Simulation summary

crystal	space group	system	functional	remark	result	lab value
Ca2NbNi3As4	C222	La substituting for Ca, 1 in 6	r²SCAN+SOC	-	mean density of states in a window of roughly ±0.4 eV centred on EF 0.476 states/eV per atom	-
Ba3O9Y4	#146	yttrium-site gold (Au_Y) (site 2 of 4), substitution level 1/8	GW (G₀W₀@r²SCAN)	doubtful: the cell's symmetry or starting geometry may have kept it from a lower structure	calculated largest energy gap near the Fermi level 2.038 eV; calculated E_LUMO − E_HOMO 2.038 eV	undoped Ba3O9Y4 (R3): band gap 5.59 eV (powder, diffuse reflectance)
Ga2LaNiRh	#129	(100) surface plane, 4.3 Å thick film	r²SCAN	-	work function Φ 2.63 eV	-
MgGa2	P63/mmc	(0001) surface, 13.6 Å film	HSE06	-	work function Φ 4.55 eV	-
AgAl4Cu2	#107	(100) surface plane, 4.1 Å thick film	HSEsol	doubtful: the cell's symmetry or starting geometry may have kept it from a lower structure	mean density of states in a window of roughly ±0.2 eV centred on EF 0.271 states/eV per atom	-
AsClTe	#156	-	GLLB-SC	-	effective mass of electrons 0.22 m₀	-
CuC2NH2Br	-	bromine-site tellurium (Te_Br) in a sheet, 16.7% Te substitution	HISS	-	calculated E_LUMO − E_HOMO 1.204 eV; total spin moment ms of the cell 1 μ_B; maximum local spin moment 0.329 μ_B	-
β-digallium triselenide	#9	-	M06-HF	-	calculated Eg 7.20 eV	band gap 1.98 eV (β, 300 K, electrical)